Computed values

When SrAl2Se4 (Cccm, no. 66) is calculated with CHGNet 0.3.0 (machine-learned potential), the volume is 27.3 Å³/atom.
When Ga5P3As2 (R3m, no. 160) (+2.4% biaxial strain parallel to (0001)) is calculated with GFN1-xTB (tight binding), the volume is 23.8 Å³/atom.
We ran PBE on MnPd6Ni5 (P4/mmm, no. 123) and found that its volume is 13.5 Å³/atom.
We ran PBEsol on TiCr2MoN4 (Pmm2, no. 25) and found that its volume is 8.7 Å³/atom.
We ran PBE on InGa6Sb7 (R3m, no. 160) and found that its volume is 30.9 Å³/atom.
We ran LDA on Bi (P4/nmm) (remark: doubtful) and found that its volume is 32.8 Å³/atom. As measured, Bi (R-3m) has a volume of 35.38 Å³/atom (diffraction).
When Si3Ge2Sn (P3m1, no. 156) (uniaxial strain ε = +0.75% along [1-100]) is calculated with PET-MAD-S 1.6 (machine-learned potential), the volume is 23.4 Å³/atom.
We ran PBE on α-MoSi2 and found that its volume is 13.6 Å³/atom. Experiment gives MoSi2 (I4/mmm) a volume of 13.42 Å³/atom (diffraction).
When Ti5Si3 (I4/mcm, no. 140) is calculated with PET-OMat-S (machine-learned potential), the volume is 15.5 Å³/atom. As measured, Ti5Si3 (P63/mcm) has a volume of 15.57 Å³/atom (diffraction).
When monoclinic Li2CO3 (+0.8% biaxial strain parallel to (001)) is calculated with rev-vdW-DF2, the volume is 10.0 Å³/atom. In experiments on unstrained Li2CO3 (C2/c), the volume is 9.74 Å³/atom (diffraction).
We ran MACE-MPA-0 (machine-learned potential) on Mg2TiSiO6 (R3, no. 146) (under 6 GPa pressure) and found that its volume is 9.5 Å³/atom.
When W3MoS6Se2 (P3m1) (+3% uniaxial strain along [11-20]) is calculated with optB88-vdW, the volume is 19.4 Å³/atom.
When InAlPSb (P-4m2, no. 115) is calculated with PBEsol, the volume is 27.0 Å³/atom.
We ran MACE-MPA-0 (machine-learned potential) on Mg10GeBi (C2, no. 5) (under 4.5 GPa pressure) and found that its volume is 21.0 Å³/atom.
When NbSnS4 (P-3m1, no. 164) is calculated with r2SCAN+rVV10, the volume is 21.3 Å³/atom.
We ran revPBE on RbAlPBr (Cc, no. 9) and found that its volume is 35.8 Å³/atom.
When ScGaAl2O6 (P-3m1, no. 164) is calculated with MACE-MPA-0 (machine-learned potential), the volume is 10.3 Å³/atom.
When Li2LuCl5 (I4/m, no. 87) is calculated with SevenNet-l3i5 (machine-learned potential), the volume is 24.2 Å³/atom.
When TaV3C4 (Pm-3m, no. 221) is calculated with r2SCAN, the volume is 9.6 Å³/atom.
We ran GFN1-xTB (tight binding) on TaW3S2Se6 (Pm, no. 6) (uniaxial strain ε = +0.75% along [001]) and found that its volume is 18.2 Å³/atom.
When Sc3TlB (Pm-3m, no. 221) (under 6 GPa pressure) is calculated with PET-OMat-S (machine-learned potential), the volume is 19.3 Å³/atom. When Sc3TlB (Pm-3m) at ambient pressure is measured, the volume is 18.47 Å³/atom (diffraction).
We ran PET-MAD-S 1.6+D3(BJ) (machine-learned potential) on ZnTe (P6_3mc, no. 186) (-1% biaxial strain parallel to (0001)) and found that its volume is 27.6 Å³/atom. In experiments on unstrained ZnTe (F-43m), the volume is 28.22 Å³/atom (diffraction).
We ran optB88-vdW on cubic perovskite PbSnO3 (Pm-3m, no. 221) and found that its volume is 13.8 Å³/atom. Experimentally, PbSnO3 (Fd-3m) has a volume of 15.39 Å³/atom (diffraction).
When GaAl3As4 (Amm2, no. 38) (-1.2% biaxial strain parallel to (100)) is calculated with GFN1-xTB (tight binding), the volume is 21.9 Å³/atom.
We ran PBE+U on CdFeF4 (I4/mcm, no. 140) and found that its volume is 13.1 Å³/atom.
When GaAlAs2 (P4/mmm, no. 123) is calculated with LDA, the volume is 18.4 Å³/atom.
We ran Tersoff (force field) on quartz (SiO2) (P3_221, no. 154) (uniaxial strain ε = +3% along [1-100]) and found that its volume is 13.9 Å³/atom. As measured, unstrained SiO2 (P3221) has a volume of 12.54 Å³/atom (diffraction).
We ran PET-OMat-S (machine-learned potential) on half-Heusler MnPtSb and found that its volume is 20.1 Å³/atom. As measured, MnPtSb (F-43m) has a volume of 19.81 Å³/atom (diffraction).
We ran PET-MAD-S 1.6 (machine-learned potential) on Ga7P4Sb3 (Cm, no. 8) (-0.75% biaxial strain parallel to (001)) and found that its volume is 23.4 Å³/atom.
We ran PBE on Tm2MnGe3 (C2/m, no. 12) and found that its volume is 20.0 Å³/atom.
We ran PBE on Ca2AgAuP2 (P-6m2) and found that its volume is 21.2 Å³/atom.
We ran PBE on InGaSe2 (I222, no. 23) (+2% biaxial strain parallel to (001)) and found that its volume is 27.4 Å³/atom.